{"compound": "MgCaBa3", "space_group": "Cmcm, No. 63", "method": "DFT-PBEsol", "V/N [Å³ per atom]": 47}
{"compound": "MoBa2S4", "space_group": "I4/mmm, No. 139", "method": "PET-MAD-S 1.6 (machine-learned potential)", "V/N [Å³ per atom]": 25}
{"compound": "Sn2Fe3MnF12", "space_group": "C2, No. 5", "method": "DFT-PBEsol", "V/N [Å³ per atom]": 14}
{"compound": "Zn12RuFe3", "space_group": "Amm2, No. 38", "method": "PET-OMat-S (machine-learned potential)", "remark": "not the ground state", "V/N [Å³ per atom]": 14}
{"compound": "PdS", "space_group": "P42/mmc", "experimental value": "PdS (P42/m): volume = 17.07 Å³/atom (diffraction)", "method": "PET-MAD-S 1.6 (machine-learned potential)", "V/N [Å³ per atom]": 19}
{"compound": "NiPtRu2Si4", "space_group": "Amm2, No. 38", "method": "DFT-PBEsol", "V/N [Å³ per atom]": 13}
{"compound": "Ga2AlTe3", "space_group": "C2/m", "method": "r2SCAN+D3(BJ)", "V/N [Å³ per atom]": 31}
{"compound": "TaRbCs2S2Se2", "space_group": "Fmm2, No. 42", "method": "DFT-PBEsol", "V/N [Å³ per atom]": 36}
{"compound": "Li3PTe2Se2", "space_group": "Pc, No. 7", "method": "BLYP", "V/N [Å³ per atom]": 29}
{"compound": "Ti2N2S", "space_group": "Cmc21, No. 36", "method": "DFT (r2SCAN)", "V/N [Å³ per atom]": 18}
{"compound": "K2Na2SeTe", "space_group": "P4mm", "method": "DFT (r2SCAN)", "V/N [Å³ per atom]": 32}
{"compound": "CuAu2Ti", "space_group": "P4/mmm, No. 123", "method": "PET-OMat-S (machine-learned potential)", "V/N [Å³ per atom]": 16}
{"compound": "W9VNbTa", "space_group": "Imm2, No. 44", "method": "hybrid DFT (HSE06)", "V/N [Å³ per atom]": 16}
{"compound": "Cd3ZnTe2Se2", "space_group": "C2", "method": "Stillinger-Weber (force field)", "V/N [Å³ per atom]": 29}
{"compound": "Ag4Ga3", "space_group": "Cm", "method": "hybrid DFT (HSE06)", "V/N [Å³ per atom]": 18}
{"compound": "KHg4As3", "space_group": "P4/mmm", "method": "WC", "V/N [Å³ per atom]": 25}
{"compound": "Ba2IrO4", "space_group": "I4/mmm", "method": "DFT-PBEsol", "V/N [Å³ per atom]": 15}
{"compound": "TiPt5Au3", "space_group": "Imm2", "method": "DFT-PBEsol", "V/N [Å³ per atom]": 16}
{"compound": "AgAuMg2", "space_group": "Fm-3m, No. 225", "method": "SevenNet-l3i5 (machine-learned potential)", "V/N [Å³ per atom]": 18}
{"compound": "Ti5Ta", "space_group": "P6/mmm, No. 191", "method": "EAM (force field)", "V/N [Å³ per atom]": 18}
{"compound": "HgPb2O2Cl2", "space_group": "C2/m, No. 12", "method": "SevenNet-l3i5 (machine-learned potential)", "V/N [Å³ per atom]": 24}
{"compound": "AlPtCa", "space_group": "P4/nmm, No. 129", "experimental value": "AlPtCa (Pnma): volume = 19.82 Å³/atom (293 K, diffraction)", "method": "MACE-MPA-0 (machine-learned potential)", "V/N [Å³ per atom]": 21}
{"compound": "Ni4PtCo", "space_group": "Cmmm, No. 65", "method": "hybrid DFT (HSE06)", "remark": "doubtful: the cell isn't fully relaxed", "V/N [Å³ per atom]": 12}
{"compound": "strontium nickelate", "space_group": "P63mc, No. 186", "method": "DFT (r2SCAN)", "V/N [Å³ per atom]": 12}
{"compound": "In5As3PSb", "space_group": "P1, No. 1", "method": "GFN1-xTB (tight binding)", "V/N [Å³ per atom]": 29}
{"compound": "BaCaC2O6", "space_group": "P21/m", "experimental value": "volume = 13.32 Å³/atom (diffraction)", "method": "DFT-PBEsol", "V/N [Å³ per atom]": 13}
{"compound": "Au3Ag2Pd5Mg2", "space_group": "C2/m, No. 12", "method": "DFT-PBEsol", "V/N [Å³ per atom]": 16}
{"compound": "Pb2KRbSb2", "space_group": "Cm, No. 8", "method": "hybrid DFT (HSE06)", "V/N [Å³ per atom]": 40}
{"compound": "carbon nitride imide (HC2N3)", "method": "r2SCAN+D3(BJ)-ATM", "V/N [Å³ per atom]": 6}
{"compound": "BiInPt2Ti2", "space_group": "I-42d, No. 122", "method": "MACE-MPA-0+D3(BJ) (machine-learned potential)", "V/N [Å³ per atom]": 20}
{"compound": "Co2AuNaO4", "space_group": "C2/m, No. 12", "method": "DFT-PBEsol", "V/N [Å³ per atom]": 11}
{"compound": "Pd3Ti2", "space_group": "Cmcm, No. 63", "experimental value": "volume = 15.33 Å³/atom (diffraction)", "method": "MEAM (force field)", "remark": "doubtful", "V/N [Å³ per atom]": 15}